Calculated properties

| crystal | space group | theory | remark | result | measured |
|---|---|---|---|---|---|
| tetragonal AgAlSe2 (silver aluminum selenide) | P-4m2 | PBEsol | doubtful: two programs disagree under PBEsol | κl,avg (300 K) 1.754 W/(m·K); κph(300 K) perpendicular to the c axis 2.046 W/(m·K); isotropic average of the lattice thermal conductivity tensor at room temperature in the absence of isotopic disorder 1.762 W/(m·K) | - |
| hexagonal GaAs (gallium arsenide) | P63/mmc | PBEsol | - | V/N 18.8 Å³ per atom | GaAs (F-43m): volume 22.59 Å³/atom (diffraction) |